Calculated properties

According to HSE06, a (0 0 1)-oriented SnGe₂O₆ surface (space group C2/c, No. 15) (slab thickness = 8.0 Å) has an electron affinity (EA) of 5.67 eV. According to PW91, a (1 0 0)-oriented Ag₂NiSn surface (space group Pmn2₁, No. 31) (slab thickness = 9.1 Å) (remark: doubtful) has a density of states N(E) averaged over approximately EF ± 0.2 eV of 0.552 states/eV per atom. According to PBEsol, a (1 0 0)-oriented HInO₂ surface (space group Pmn2₁, No. 31) (slab thickness = 4.9 Å) has a theoretical Eg (direct) of 1.477 eV. Measurements on HInO2 (Pmn21) find an optical gap of 3.7 eV (at an unstated temperature, by diffuse reflectance, on a powder). According to r2SCAN, TiMo₃C₃N (space group P3m1, No. 156) has a density of states N(E) averaged over approximately EF ± 0.4 eV of 0.479 states/eV per atom. According to PBE, RuCoSi₂ (space group P4/mmm, No. 123) has a density of states N(E) averaged over approximately EF ± 0.2 eV of 0.439 states/eV per atom, an avg. Fermi velocity vF of 4.074 10⁵ m/s, a GH of 79.21 GPa, a Hill-averaged Young's modulus of 213.6 GPa, an elastic modulus C11 of 360.7 GPa and an elastic modulus C12 of 186.9 GPa. At the vdW-DF2 level, Ta5NbC6 (space group Pmmm) shows a formation enthalpy of -0.62 eV atom⁻¹. At the PBEsol+D3 level, a neutral gallium vacancy defect in GaS (space group R3̄m, No. 166) (in-plane strain: +2.4% biaxial, plane: (0001), cell size: 52 atoms, μ_S at the S-rich limit) (remark: doubtful: it includes the strain energy of another functional's geometry) shows an E_f of 1.06 eV. According to PBEsol, a neutral niobium vacancy defect in Nb₂CN (space group R3̄m, No. 166) (28-atom supercell, elemental reference states) has an E_f of 2.86 eV. At the PET-MAD-S 1.6 (machine-learned potential) level, an ultrathin sheet of SnPtS₂Se₂ (space group C2/m, No. 12) (1-layer slab) (remark: doubtful: it includes the strain energy of another functional's geometry) shows a formation enthalpy of -0.45 eV atom⁻¹. According to PBEsol, a (110)-oriented slab of CeTe (roughly 8 Å in thickness, outermost Ce sites occupied by Bi) has a theoretical band gap of 0.00 eV. According to PBE, Hf₇ZrC₈ (space group P4/mmm, No. 123) has a lattice constant a of 4.654 Å and a unit-cell edge length c of 9.310 Å. According to PBE, a neutral Zr vacancy (site 1 of 4) in HfZr4C2N3 (space group Cm) (30-atom cell, from the pure elements) has an E_f of 5.18 eV.